ThNi (Pnma): calculated and measured properties

### Volume
| source | value | notes |
|---|---|---|
| PBE | 21.63 Å³/atom | calculated |
| r²SCAN+rVV10 | 21.07 Å³/atom | calculated |
| r2SCAN | 21.42 Å³/atom | calculated |
| PBEsol | 20.49 Å³/atom | calculated |
| PET-OMat-S (machine-learned potential) | 21.46 Å³/atom | calculated |
| experiment | 21.84 Å³/atom | diffraction |
| experiment | 21.61 Å³/atom | diffraction |